DFT results

Calculations on CdSc2S4 (Fd-3m) with DFT (PBE) yield a calculated band gap of 1.0 eV. Experiment gives CdSc2S4 (Fd-3m) a band gap of 2.3 eV (spinel).
With r2SCAN0, we obtain for Sr2SnSe5 (P21212) a calculated band gap of 2.8 eV.
Calculations on CsDyTe3Zn (#63) with revPBE (remark: 4f levels left out) yield a calculated band gap of 1.5 eV. In experiments on CsDyTe3Zn (Cmcm), the band gap is 2.12 eV (approximate value).
Calculations on AgAlTe2 (#122) (geometry: r2SCAN-rVV10) with HSE06 hybrid DFT yield a calculated band gap of 2.1 eV. Experiment gives it a band gap of 2.27 eV (chalcopyrite, direct).
Calculations on AgBiCl6Cs2 double perovskite (#225) (geometry: r2SCAN-rVV10) with an optimally tuned hybrid with spin-orbit coupling yield a calculated band gap of 3.4 eV. Measurements on it find a band gap of 2.77 eV (double perovskite).
With B3LYP, we obtain for CsTmZnTe3 (Cmcm) (on the r2SCAN+rVV10 structure) (remark: 4f levels left out) a calculated band gap of 2.5 eV.
With HSE06 hybrid DFT, we obtain for Cu2O2Pb (#15) a calculated band gap of 1.8 eV. When it is measured, the band gap is 1.7 eV (powder, optical measurement).
With HSEsol, we obtain for Nd2Te3 (#62) (remark: 4f levels left out) a calculated band gap of 0.2 eV. Experiment gives Nd2Te3 (phase not stated) a band gap of 0.8 eV.
With r2SCANh, we obtain for Cl2CuO2Sr2 (#139) a calculated band gap of 2.0 eV. When Cl2CuO2Sr2 (I4/mmm) is measured, the optical gap is 2.0 eV (roughly, at the peak of the charge-transfer exciton, at an unstated temperature, from the optical absorption spectrum).
With G₀W₀@r2SCAN+U, we obtain for pyrophanite (MnO3Ti) (cell and ions relaxed in r2SCAN+U) a calculated band gap of 3.5 eV.
With HSE06 hybrid DFT, we obtain for rhombohedral SbI3 (R-3) a calculated band gap of 3.0 eV. In the lab, it shows a band gap of 2.3 eV.
With B3LYP, we obtain for inverse spinel Fe2NiO4 (#74) a calculated band gap of 2.5 eV.
With G₀W₀@r2SCAN, we obtain for scheelite-type CaMoO4 (#88) (geometry: r2SCAN) a calculated band gap of 5.7 eV. As measured, CaMoO4 (I41/a) has a band gap of 3.79 eV (tetragonal scheelite, powder, UV-vis diffuse reflectance).
Calculations on spinel N4Sn3 (#227) with rev-vdW-DF2 yield a calculated band gap of 0.3 eV. Experiment gives it a band gap of 1.55 eV (γ, spinel).
Calculations on perovskite F3KZn with PBE+D3 yield a calculated band gap of 3.8 eV.
With vdW-DF2, we obtain for yellow-phase CsI3Pb a calculated band gap of 2.3 eV.